{"formula": "α-B6O", "xc": "HSE06+D3", "bulk modulus K [GPa]": 247, "measured": "bulk modulus 230 GPa (polycrystal)"}
{"formula": "half-Heusler HfCoSb", "sg": "#216", "xc": "MS2", "bulk modulus K [GPa]": 156}
{"formula": "C15 NbCr2", "sg": "Fd-3m", "xc": "revPBE", "bulk modulus K [GPa]": 220, "measured": "bulk modulus 229.4 GPa (experiment quoted from Chu et al. 1995)"}
{"formula": "Be", "sg": "#194", "xc": "AM05", "bulk modulus K [GPa]": 124, "measured": "bulk modulus 114 GPa (hcp, single crystal, 300 K, single-crystal XRD under compression)"}